When cubic SrF2 (Fm-3m, No. 225) is calculated with r²SCAN, the pressure coefficient of the band gap dE_g/dP is 73.6 meV/GPa, the theoretical change in band gap per unit volumetric strain is -5.48 eV, the theoretical dE_g^dir/d ln V is -5.36 eV and the K is 74.4 GPa. Experiment gives it a bulk modulus of 71.4 GPa (220 K).
We ran r2SCAN+U+rVV10 on CrO(OH) (R3m, No. 160) and found that its pressure coefficient of the band gap dE_g/dP is 5.0 meV/GPa, its theoretical change in band gap per unit volumetric strain is -0.64 eV, its theoretical dE_g^dir/d ln V is -0.64 eV, its volume dependence of the magnetic moment, ∂ln m/∂ln V is 0.13 and its K is 129 GPa. In the lab, CrO(OH) (Pmn21) shows a bulk modulus of 191 GPa (300 K, synchrotron X-ray diffraction to 6.2 GPa).
When AlSnAsO6 (P-31c, No. 163) is calculated with r²SCAN, the pressure coefficient of the band gap dE_g/dP is 56.4 meV/GPa, the theoretical change in band gap per unit volumetric strain is -12.8 eV, the theoretical dE_g^dir/d ln V is -12.4 eV and the K is 226 GPa.
We ran r²SCAN on La2FeN3 (Immm) and found that its pressure coefficient of the band gap dE_g/dP is -6.6 meV/GPa, its theoretical change in band gap per unit volumetric strain is 1.02 eV, its theoretical dE_g^dir/d ln V is 1.03 eV, its volume dependence of the magnetic moment, ∂ln m/∂ln V is 0.44 and its K is 156 GPa.
When the mercury niobium oxide Hg2Nb2O7 (Fd-3m, No. 227) is calculated with r²SCAN, the pressure coefficient of the band gap dE_g/dP is 21.5 meV/GPa, the theoretical change in band gap per unit volumetric strain is -3.61 eV, the theoretical dE_g^dir/d ln V is -5.06 eV and the K is 168 GPa.
When CrGeS3 (R-3, No. 148) is calculated with r2SCAN+rVV10, the pressure coefficient of the band gap dE_g/dP is 3.7 meV/GPa, the theoretical change in band gap per unit volumetric strain is -0.12 eV, the theoretical dE_g^dir/d ln V is -0.28 eV, the volume dependence of the magnetic moment, ∂ln m/∂ln V is 0.16 and the K is 33.2 GPa.
We ran r²SCAN on the nickel indium chromium selenide NiInCr4Se8 (F-43m, No. 216) and found that its pressure coefficient of the band gap dE_g/dP is 11.1 meV/GPa, its theoretical change in band gap per unit volumetric strain is -0.81 eV, its theoretical dE_g^dir/d ln V is -0.70 eV, its volume dependence of the magnetic moment, ∂ln m/∂ln V is 0.56 and its K is 72.7 GPa.
When MgV4O4(PO4)4 (P-1, No. 2) is calculated with r2SCAN+U, the pressure coefficient of the band gap dE_g/dP is -21.5 meV/GPa, the theoretical change in band gap per unit volumetric strain is 2.21 eV, the volume dependence of the magnetic moment, ∂ln m/∂ln V is -0.17 and the K is 103 GPa.